Calculated properties

Compound & Symmetry & Theory & Remark & Atomic volume [Å³ per atom] & measured \\
\hline
Ba4Hg2AsP3 & Cm & HSE06 hybrid DFT & - & 31.0 & - \\
CaWO4 & I41/amd & HSE06 hybrid DFT & - & 15.2 & CaWO4 (I41/a): volume 13.03 Å³/atom (diffraction) \\
La4CoBiSb & Amm2 & DFT (PBEsol) & - & 28.8 & - \\
half-Heusler TiNiSb & - & DFT (PBEsol) & - & 16.9 & volume 16.87 Å³/atom (diffraction) \\
TiRuIrSn & Imm2 & DFT (PBEsol) & - & 15.4 & - \\
Li2AlGaTeSe3 & P1 & PET-OMat-S (machine-learned potential) & - & 25.5 & - \\
Ga3BN4 & P-43m & HSE06 hybrid DFT & - & 9.8 & - \\
Sc6ON4 & C2/m & DFT (PBEsol) & - & 12.2 & - \\
InAl2Ga3Te3Se3 & Cm & PET-OMAD-S+D3(BJ) (machine-learned potential) & - & 26.1 & - \\
TeS2 & C2 & PET-OMAD-S+D3(BJ) (machine-learned potential) & doubtful: this method may have relaxed the cell to another structure than the given one & 22.2 & - \\
MoRuGe4 & P21/m & r2SCAN meta-GGA & - & 15.5 & - \\
Ca2Sn2SeS3 & I4/mmm & DFT (PBEsol) & - & 23.9 & - \\
Cs2MgBr2Cl2 & I4/mmm & HSE06 hybrid DFT & - & 34.3 & - \\
MgNiSi & P4/nmm & DFT (PBEsol) & - & 14.8 & - \\
GaAlP2 & P2/m & HSE06 hybrid DFT & - & 20.8 & - \\
Ir3Zn7 & C2/m & SevenNet-l3i5 (machine-learned potential) & - & 14.4 & - \\
TiRh3In2 & Cmmm & DFT (PBEsol) & - & 15.7 & - \\
Al4TeS5 & Imm2 & r2SCAN meta-GGA & - & 24.8 & - \\
Ag2HgSnS3Te & Cm & r2SCAN meta-GGA & - & 26.7 & - \\
Ti8AgPdZn2 & I4/mmm & AM05 & - & 15.9 & - \\
Nb2Co3Zn2 & R-3m & r2SCAN meta-GGA & - & 14.0 & - \\
Pd3AgZn & C2/m & PET-MAD-S 1.6 (machine-learned potential) & - & 15.0 & - \\
Ta2Ti2Cu3 & P3m1 & PET-OMAD-S (machine-learned potential) & - & 14.4 & - \\
Ta5Ga3 & I4/mcm & r2SCAN meta-GGA & - & 16.6 & - \\
Sc3Ru2Ga & P4/mmm & DFT (PBEsol) & - & 16.7 & - \\
FeNb2O6 & C2/m & r2SCAN meta-GGA & - & 12.4 & FeNb2O6 (Pbcn): volume 11.43 Å³/atom (diffraction) \\
Sr2CaGeTe4 & P2/m & DFT (PBEsol) & - & 32.4 & - \\
GdP5 & P21/m & r2SCAN meta-GGA & - & 20.7 & volume 20.33 Å³/atom (diffraction) \\
MgCo2B2 & I4/mmm & r2SCAN meta-GGA & - & 9.6 & - \\
fluorite-type PtSn2 & - & DFT-LDA & - & 21.8 & volume 22.19 Å³/atom (diffraction) \\
Sc5Si2Te2 & Cmce & PET-OMat-S (machine-learned potential) & - & 21.5 & - \\
Mg3Zn2 & Immm & r²SCAN+D3(BJ) & - & 18.6 & - \\